We ran revPBE on cubic PbCsCl₃ and found that its volume per atom is 39.7 Å³ per atom. Experimentally, it has a volume of 35.22 Å³/atom (diffraction).
We ran revPBE+D3 on orthorhombic Sb2Se3 (space group Pnma) and found that its volume per atom is 25.4 Å³ per atom. As measured, it has a volume of 27.09 Å³/atom (diffraction).
We ran revPBE+D3 on Rh₃Ce (space group Pm-3m) and found that its magnetic moment per atom is 0.00 μ_B/atom.
We ran QSGW with the vertex on CsTa₃O₁₂Se₂ (space group P-3m1) (on the r2SCAN structure) and found that its computed VBM–CBM gap is 5.53 eV.